We ran r2SCAN meta-GGA on Ni7Fe5(001) surface (C2/m, #12) and found that its surface energy is 2.47 J/m².

We ran DFT (PBEsol) on V3AsN (Cmcm, #63) and found that its net magnetic moment is 0.00 μB per atom.

When MgCrVO4 (Imma) is calculated with G0W0 from HSE06, the least direct gap within one spin by G0W0 from HSE06 is 3.59 eV, the splitting of the conduction edge between the spins by G0W0 from HSE06 is 0.98 eV, the band gap by G0W0 from HSE06 is 3.25 eV and the splitting of the valence edge between the spins by G0W0 from HSE06 is 0.82 eV.

When Ti4C3O (R-3m, #166) is calculated with r2SCAN meta-GGA, the bulk modulus is 242 GPa.

When ZnMg8N6 (Fmmm, #69) is calculated with r2SCAN meta-GGA, the bulk modulus is 86 GPa.

When Ba2SrC3O9 (P6_3mc, #186) is calculated with r2SCAN meta-GGA, the shear modulus is 25 GPa and the Young's modulus is 65 GPa.

When Cr8O21 (P-1, #2) is calculated with r2SCAN+U, the shear modulus is 17 GPa and the Young's modulus is 43 GPa.

We ran PBEsol+DMFT at 600 K with a fixed double counting, paramagnetic on Fe5Mn2 (P-1, #2) and found that its paramagnet's gap by DMFT is 0.0 eV, its largest instantaneous local moment along one axis by DMFT is 3.39 μB and its paramagnet's largest lasting local moment along one axis by DMFT is 3.10 μB.

When the (11-23) surface of MnVTe3 (P-31c) is calculated with r2SCAN meta-GGA, the surface energy is 0.33 J/m².

Experiment gives Cr3P (I-4) a formation enthalpy of -184.2 kJ/mol (powder, 298.15 K, Knudsen effusion and DSC). When Cr3P (I-4, #82) is calculated with r2SCAN meta-GGA, the formation energy is -0.26 eV per atom.

We ran r2SCAN meta-GGA on Ti2HfC3(103) surface (Immm, #71) and found that its work function is 4.39 eV.

When AgMnAs2O7 (C2) is calculated with r2SCAN+U, the density is 5.09 g/cm³ and the energy above competing phases is 24 meV/atom.

When Ba3In2O6 (I4/mmm) is calculated with r2SCAN meta-GGA, the net magnetic moment is 0.00 μB per atom.

We ran the RPA on the volume (on r2SCAN's orbitals) on ZnMg2S3 (Cc, #9) and found that its volume by the RPA is 21.51 Å³ per atom.

We ran r2SCAN meta-GGA on Co3FeGe(0001) surface (R3m, #160) and found that its surface energy is 1.90 J/m².

We ran r2SCAN meta-GGA on Ti3Hf (P6/mmm, #191) and found that its density is 7.15 g/cm³, its energy above competing phases is 1 meV/atom and its states at Fermi level is 0.62 per eV per atom.

In the lab, S (monoclinic, P21/c) shows a formation enthalpy of 0.3 kJ/mol (relative to orthorhombic S). We ran r2SCAN+rVV10 on S (R-3, #148) and found that its formation energy is 0.04 eV per atom.

When K2GeTeO6 (R3, #146) is calculated with r2SCAN meta-GGA, the net magnetic moment is 0.00 μB per atom.

We ran r2SCAN+rVV10 on MoK2S4(102) surface (Pnma, #62) and found that its surface energy is 0.27 J/m².

When Bi2Pb5S8 (C2/m, #12) is calculated with r2SCAN+rVV10, the net magnetic moment is 0.00 μB per atom.

When MgCoAs2O7 (P21/c) is calculated with r2SCAN+U, the volume is 12.2 Å³ per atom.

We ran r2SCAN meta-GGA on chalcopyrite CdGeAs2(102) surface and found that its surface energy is 0.59 J/m².

When Rh5Sr6O15 (R32, #155) is calculated with r2SCAN meta-GGA, the density is 6.03 g/cm³, the energy above competing phases is -11 meV/atom and the cohesive energy is 5.08 eV/atom.

When ZrSc (P-6m2, #187) is calculated with r2SCAN meta-GGA, the formation energy is 0.03 eV per atom.